Within DFT (LDA), 2H-silicon is found to have a volume of 19.6 Å³ per atom. In experiments on Si (Fd-3m), the volume is 20.02 Å³/atom (diffraction).
Within PET-OMAD-S (machine-learned potential), YSc5N6 (space group P2/m) is found to have a formation energy of -2.03 eV per atom.
CaScNH2 (space group P-6m2) was studied in PBE0, where its computed band gap equals 2.44 eV.
Hf2Ta3NbC6 (space group Pm) was studied in DFT (r2SCAN), where its formation energy equals -0.90 eV per atom.
Within DFT-PBE, Al12As9SbP2 (space group Pm) (-1.2% biaxial strain in the (010) plane) is found to have a hole mass (harmonic mean over directions) of 0.259 m_e, an energy relative to the unstrained cell of 3.065 meV/atom and a mean in-plane stress, positive in tension of -1.754 GPa.
Within rev-vdW-DF2, ScGe2SbTe5 (space group No. 156) (under uniaxial strain of -1% in the [1-100] direction) is found to have a computed band gap of 0.39 eV.
Within DFT-PBEsol, V2Nb3TaN6 (space group No. 156) ((0001)-plane biaxial strain: -0.75%) is found to have a density of states within about 0.4 eV of the Fermi level of 0.163 states/eV per atom.
Within DFT (LDA), Rh3Nb (space group No. 221) is found to have a density of states within about 0.2 eV of the Fermi level of 0.598 states/eV per atom and a mean Fermi velocity of 5.075 10⁵ m/s.
Within DFT-PBE, Au3La2Sb (space group No. 25) ((001)-plane biaxial strain: -0.5%) is found to have a longest distance from Sb to its first shell of neighbours of 2.795 Å and a strain normal to the (001) plane of 0.468 %.
NiTi2Si6 (space group No. 139) was studied in PET-OMat-S (machine-learned potential), where its volume equals 15.3 Å³ per atom.
TaFeSe4 (space group No. 65) was studied in r2SCAN+rVV10 (remark: not the ground state), where its computed band gap equals 0.00 eV.
wurtzite boron nitride (under uniaxial strain of +3% in the [0001] direction) was studied in GW (G0W0@PBE), where its computed band gap equals 6.83 eV. In experiments on unstrained BN (hexagonal, P63/mmc), the band gap is 5.8 eV (direct).
Within PBE+D3(BJ), AuHg3 (space group P63/mmc) is found to have a lattice constant a of 5.914 Å, a lattice constant c of 5.695 Å, a density of 15.38 g/cm³ and a mean distance to the nearest neighbour of 2.943 Å.
Within PET-OMat-S (machine-learned potential), cubic LaAlO3 (space group Pm-3m) (-0.8% uniaxial strain along [111]) is found to have an energy relative to the unstrained cell of 0.785 meV/atom and a uniaxial stress, positive in tension of -2.869 GPa.
Within AM05, Hg4S3Te (space group No. 156) (remark: doubtful: it includes the strain energy of another functional's geometry) is found to have a formation energy of -0.13 eV per atom.
V2PbO4 (space group No. 65) was studied in PBE+U, where its magnetic moment equals 0.57 μB per atom.
Within GFN1-xTB (tight binding), Ga2AsP (space group No. 156) is found to have a volume of 23.2 Å³ per atom.
Within MS2, Sn5MgO6 (space group No. 99) ((001)-plane biaxial strain: +0.8%) is found to have a hole mass (harmonic mean over directions) of 1.369 m_e.
Within DFT-PBE, Ta2LuLaO8 (space group No. 5) ((001)-plane biaxial strain: +1%) (remark: doubtful) is found to have an electron effective mass of 1.57 electron masses.
Within PET-OMat-S (machine-learned potential), a sheet of InGaSe2 (+0.8% uniaxial strain in its plane, at right angles to a shortest lattice vector) (remark: without LO-TO splitting) is found to have a highest zone-center phonon of 252 cm⁻¹.
SnZnO2 (space group No. 99) was studied in rev-vdW-DF2, where its lattice constant a equals 3.882 Å, its lattice constant c equals 4.580 Å, its density equals 5.198 g/cm³ and its mean distance to the nearest neighbour equals 2.072 Å.
Within PBE0@PBE, Pb3AsPO8 (space group No. 160) (P = 2 GPa) is found to have a computed band gap of 5.18 eV.
Within DFT-PBEsol, InGa3N4 (space group No. 8) is found to have a computed band gap of 0.98 eV. Measurements on InGa3N4 (alloy, P63mc) find a band gap of 2.55 eV (film, 105 nm, 295 K, optical transmission).
1T-HfSe2 (space group P-3m1) (-1.5% biaxial strain in the (0001) plane) was studied in PBE+D3(BJ), where its lattice constant a equals 3.660 Å, its lattice constant c equals 6.100 Å, its density equals 7.894 g/cm³, its mean distance to the nearest neighbour equals 2.658 Å, its shortest distance from Se to its first shell of neighbours equals 2.658 Å and its longest distance from Se to its first shell of neighbours equals 2.658 Å. As measured, unstrained HfSe2 (P-3m1) has a = 3.75, c = 6.16 Å (X-ray diffraction) and a density of 7.46 g/cm³.
Within DFT-PBE, Hf2SrPbO6 (space group No. 123) (P = 12 GPa) is found to have a volume of 13.3 Å³ per atom.
HfTiO4 (hafnium titanate) (space group No. 115) (same cell size and shape as HfZrO4) was studied in GW (G0W0@PBE), where its computed smallest direct gap equals 3.661 eV.
Ge2ZrHfO6 (space group No. 25) (P = 3 GPa) was studied in PET-MAD-S 1.6 (machine-learned potential), where its volume equals 13.6 Å³ per atom.
CuSbC2O6 (space group No. 148) was studied in DFT-PBEsol, where its hole mass (harmonic mean over directions) equals 2.474 m_e.
Within PBE+U, V2ZnRb2O7 (space group No. 9) is found to have a largest spin moment on one atom of 0.000 μB.
Within PET-OMAD-S (machine-learned potential), A7 antimony is found to have a shear modulus (Hill average) of 25.08 GPa, a Young's modulus (Hill average) of 61.80 GPa, an elastic constant C11 of 82.66 GPa, an elastic constant C12 of 25.00 GPa, an elastic constant C13 of 23.49 GPa and an elastic constant C33 of 48.48 GPa. In the lab, it shows a shear modulus of 20.7 GPa (A7), a Young's modulus of 77.9 GPa (298 K), a C11 of 101.3 GPa (single crystal, 295 K), a C12 of 30.9 GPa (295 K, quoted from Pace et al.), a C13 of 29.2 GPa (single crystal, 295 K) and a C33 of 42.7 GPa (trigonal, single crystal, 298 K, adiabatic).
In5P4As (space group No. 44) (under uniaxial strain of -3% in the [010] direction) was studied in DFT-PBE, where its lattice constant a equals 4.250 Å, its lattice constant b equals 20.59 Å, its lattice constant c equals 6.091 Å, its density equals 4.816 g/cm³, its mean distance to the nearest neighbour equals 2.570 Å and its shortest distance from P to its first shell of neighbours equals 2.561 Å.
Within PET-OMAD-S (machine-learned potential), AlIn4PAs4 (space group No. 8) (-3% (010) biaxial strain, out-of-plane dimension fixed) is found to have an energy relative to the unstrained cell of 21.96 meV/atom and a mean in-plane stress, positive in tension of -4.716 GPa.